At the r2SCAN level, a neutral Sb vacancy (site 6 of 7) in InGa5AlSb7 in Cm (28-atom cell, from the pure elements) shows a ΔEf of 3.19 eV.
According to r²SCAN+D3(BJ), 1T-TiS2 in P-3m1 has an a-axis length of 3.403 Å and a c of 5.699 Å. Experimentally, it has a = 3.4 Å (powder X-ray diffraction).